DFT results

Calculations on PbAs2S4 (space group Pnma) (at 4 GPa) with DFT (PBE) yield a calculated smallest valence-to-conduction band gap at the same k-point of 0.825 eV.

Calculations on α-GeTe with PBEsol0 yield a calculated smallest valence-to-conduction band gap at the same k-point of 1.619 eV.

With HSE06@PBE, we obtain for ordered Cd0.5Zn0.5S0.5Se0.5 (space group Pmm2) (+2.25% biaxial strain in the (100) plane, other dimensions held) a calculated smallest valence-to-conduction band gap at the same k-point of 1.692 eV. Measurements on Cd0.5Zn0.5S0.5Se0.5 (wurtzite, P63mc) find a band gap of 2.45 eV (film, 300 K, optical transmission).

Calculations on Ga2InN3 (space group P3m1) (-2.4% uniaxial strain along [1-100]) with HSE06@PBE yield a calculated smallest valence-to-conduction band gap at the same k-point of 1.460 eV.

With r²SCAN+D4, we obtain for SrCaC2O6 (space group Pmc21) (+0.75% biaxial strain in the (001) plane) a calculated smallest valence-to-conduction band gap at the same k-point of 5.497 eV.

Calculations on ordered Hf0.5Zr0.5O2 (space group P21/c) with PBE0@PBE yield a calculated smallest valence-to-conduction band gap at the same k-point of 6.438 eV.

With GW (G0W0 from PBE), we obtain for AlNbO4 (space group P-4m2) a calculated smallest valence-to-conduction band gap at the same k-point of 3.474 eV.

With hybrid DFT (HSE06), we obtain for beta-NaS (space group P63/mmc) (+0.5% uniaxial strain along [0001]) a calculated smallest valence-to-conduction band gap at the same k-point of 2.346 eV.

With HSEsol, we obtain for Al3GaBi4 (space group P-43m) (+1% biaxial strain in the (001) plane, other dimensions held) a calculated smallest valence-to-conduction band gap at the same k-point of 0.169 eV.

Calculations on ordered RuGe0.25Si0.75 (space group R3) (+1.2% uniaxial strain along [0001]) with DFT (PBEsol) yield a calculated smallest valence-to-conduction band gap at the same k-point of 0.253 eV.

Calculations on BiAgSe2 (space group R-3m) with PBE0 yield a calculated smallest valence-to-conduction band gap at the same k-point of 2.952 eV.

With PBE0@PBE, we obtain for Sn2HfN4 (space group P21/m) (at 5 GPa) a calculated smallest valence-to-conduction band gap at the same k-point of 2.896 eV.

With TPSS, we obtain for Ruddlesden-Popper ZrSr2O4 (+1% uniaxial strain along [110]) a calculated smallest valence-to-conduction band gap at the same k-point of 3.515 eV.

Calculations on wurtzite GaN (space group P63mc) (-0.5% uniaxial strain along [0001]) with GW (G0W0 from PBE) yield a calculated smallest valence-to-conduction band gap at the same k-point of 3.144 eV. Measurements on unstrained GaN (hexagonal, P63mc) find a band gap of 3.44 eV (298 K).

Calculations on GaBN2 (space group P3m1) with HSE06@PBE yield a calculated smallest valence-to-conduction band gap at the same k-point of 4.417 eV.

With GW (G0W0 from PBE), we obtain for HfSiO4 (space group Cmmm) (+1.5% shear strain between [010] and [100]) a calculated smallest valence-to-conduction band gap at the same k-point of 3.850 eV.

Calculations on HfSSe (space group P3m1) (-0.75% uniaxial strain along [1-100]) with HSE06@PBE yield a calculated smallest valence-to-conduction band gap at the same k-point of 2.451 eV.

With DFT-LDA, we obtain for GaIn2ScO6 (space group R3) (-1% uniaxial strain along [1-100]) a calculated smallest valence-to-conduction band gap at the same k-point of 2.587 eV.

Calculations on TlCsF3 (space group Fm-3m) (-0.8% biaxial strain in the (110) plane) with AM05 yield a calculated smallest valence-to-conduction band gap at the same k-point of 2.640 eV.

With HSE06@PBE, we obtain for GeSiO4 (space group Cmmm) (-0.8% uniaxial strain along [100]) a calculated smallest valence-to-conduction band gap at the same k-point of 5.091 eV.

Calculations on ordered In0.5Ga0.5AlO3 (space group Cm) (-1.5% biaxial strain in the (010) plane) with DFT-LDA yield a calculated smallest valence-to-conduction band gap at the same k-point of 2.833 eV.

Calculations on Zn2SeTe (space group P3m1) (+2% biaxial strain in the (10-10) plane, other dimensions held) with DFT (PBE) yield a calculated smallest valence-to-conduction band gap at the same k-point of 0.282 eV. Experimentally, unstrained ZnSe0.5Te0.5 (alloy, F-43m) has a band gap of 2.12 eV.

With PBEsol0, we obtain for AlGa6Sb2As5 (space group Cm) a calculated smallest valence-to-conduction band gap at the same k-point of 1.291 eV.

With RPBE, we obtain for Zn2SrPAs (space group P4mm) a calculated smallest valence-to-conduction band gap at the same k-point of 0.508 eV.

With DFT (PBEsol), we obtain for NbCuO3 (space group R-3c) a calculated smallest valence-to-conduction band gap at the same k-point of 0.371 eV. In experiments on NbCuO3 (C2/m), the smallest direct gap is 2.09 eV (powder, diffuse reflectance).

Calculations on tetrarooseveltite (BiAsO4) (+2% biaxial strain in the (001) plane) with WC yield a calculated smallest valence-to-conduction band gap at the same k-point of 2.699 eV.

With rev-vdW-DF2, we obtain for 3R-MoS2 (space group R3m) (-1.5% biaxial strain in the (0001) plane) a calculated smallest valence-to-conduction band gap at the same k-point of 1.914 eV.

Calculations on vacancy-ordered double perovskite Cs2PtCl6 (space group Fm-3m) with HSE06@PBE yield a calculated smallest valence-to-conduction band gap at the same k-point of 3.413 eV. Measurements on Cs2PtCl6 (Fm-3m) find an optical gap of 2.16 eV (powder).

Calculations on Sr3SbCl3 (space group Pm-3m) with GW (G0W0 from PBE) yield a calculated smallest valence-to-conduction band gap at the same k-point of 2.878 eV.

With HSEsol, we obtain for Cu3PSe4 (space group Pmn21) (-1% biaxial strain in the (100) plane) a calculated smallest valence-to-conduction band gap at the same k-point of 1.103 eV. In the lab, Cu3PSe4 (Pmn21) shows an optical gap of 1.4 eV (at room temperature, by diffuse reflectance, on a powder).

With HSE06+D3(BJ), we obtain for CuBr (space group F-43m) (on the lattice of CuCl) a calculated smallest valence-to-conduction band gap at the same k-point of 2.337 eV. Experimentally, unstrained CuBr (F-43m) has a band gap of 3.0 eV.

With HSE06@PBE, we obtain for LaLuY2O6 (space group P3m1) (-2.25% biaxial strain in the (0001) plane) a calculated smallest valence-to-conduction band gap at the same k-point of 6.225 eV.